Calculations on Br₃Cu₂Tl (space group Cmcm) with DFT-r2SCAN yield a ρ_calc of 5.816 g cm⁻³, an average nearest-neighbour interatomic distance of 2.611 Å, a lattice parameter a of 9.928 Å, a lattice constant c of 5.145 Å and a mean distance between the thallium site and the 8 closest atoms of 3.476 Å.

Calculations on Al₃As₅Ga₂ (space group I4̄m2) with DFT-PBE yield a lowest zone-center optical phonon frequency (negative if imaginary) of 55.68 1/cm.

Calculations on Zn2Mn3O5 (space group I4/mmm) with DFT-PBEsol yield a ρ_calc of 6.091 g cm⁻³, an average nearest-neighbour interatomic distance of 2.135 Å, a lattice parameter a of 3.019 Å, a lattice constant c of 22.47 Å and a mean distance between the zinc site and the 6 closest atoms of 2.164 Å.

With DFT-PBEsol, we obtain for Zr4InAlN2 (space group P-6m2) a lattice parameter a of 3.246 Å, a lattice constant c of 14.54 Å, a ρ_calc of 6.695 g cm⁻³, an average nearest-neighbour interatomic distance of 2.446 Å, a minimum first-shell coordination distance d_min of Al of 2.970 Å and a maximum first-shell Al–neighbour separation r_max of 3.246 Å.

Calculations on RuB2 (space group Fddd) with DFT-PBE yield a Hill shear modulus of 182.8 GPa, a VRH Young's modulus of 455.3 GPa, a Poisson's ratio (Voigt–Reuss–Hill average) of 0.245, a speed of sound (longitudinal, polycrystalline) of 8.458 km s⁻¹, a polycrystalline transverse sound velocity of 4.914 km s⁻¹ and an elastic Debye temperature θD of 781.2 K. Measurements on RuB2 (Pmmn) find a Young's modulus of 366 GPa (polycrystal, nanoindentation). Measurements on RuB2 (orthorhombic, Pmmn) find a Debye temperature of 701 K (ceramic, calorimetric, heat capacity).

With RPBE, we obtain for Cr₃O₈Sn (space group C2/m) (at 9 GPa) a calculated bandgap of 0.00 eV.

Calculations on bismuth titanate (space group C2/m) with SevenNet-l3i5 (machine-learned potential) yield a ΔE relative to I4/mmm of -24.44 meV atom⁻¹.

Calculations on GeBiGa3Te7 (space group P3m1) (+0.75% biaxial strain in the (0001) plane) with rVV10 yield an energy difference ΔE with respect to the unstrained lattice of 0.623 meV atom⁻¹ and a mean in-plane normal stress in the tension-positive convention of 0.359 GPa.

Calculations on aluminum chloride (space group C2/m) (+1.5% (001) biaxial strain, out-of-plane dimension fixed) with PBE+D3(BJ) yield a calculated bandgap of 5.10 eV.

With r2SCAN+rVV10, we obtain for zirconium diselenide (space group Pca2₁) (remark: doubtful: it includes the strain energy of another functional's geometry) an E_f of -1.45 eV/atom.

With DFT-PBE, we obtain for AlCu (space group P4/nmm) a ρ_calc of 5.406 g cm⁻³, an average nearest-neighbour interatomic distance of 2.563 Å, a lattice parameter a of 2.869 Å, a lattice constant c of 6.759 Å and a mean distance between the aluminum site and the 12 closest atoms of 2.774 Å. Experimentally, AlCu (η, C2/m) has a density of 5.31 g/cm³.

Calculations on CHf₂O (space group R3̄m) with MACE-MPA-0 (machine-learned potential) yield a mean atomic volume of 12.2 A^3/atom.